Calculated properties

Hf2PtSe4Te2, neutral Te-on-Se antisite defect (Te_Se) (site 2 of 4) in a sheet, 27-site supercell
functional: mTASK
theoretical largest spacing between adjacent energy levels near the Fermi level: 0.654 eV
theoretical HOMO-LUMO gap: 0.654 eV

RaSr3S4 in Cmmm
functional: DD-PBE0
theoretical largest spacing between adjacent energy levels near the Fermi level: 3.899 eV
theoretical HOMO-LUMO gap: 3.899 eV

CaBi2O4 in C2/m
functional: evGW0@PBEsol
theoretical largest spacing between adjacent energy levels near the Fermi level: 2.878 eV
theoretical HOMO-LUMO gap: 2.878 eV

m-LaNbO4
functional: DFT-HSE06
theoretical largest spacing between adjacent energy levels near the Fermi level: 5.476 eV
theoretical HOMO-LUMO gap: 5.476 eV
lab value: optical gap = 4.35 eV (from a fit that allows for excitons, at an unstated temperature, by diffuse reflectance, on a powder)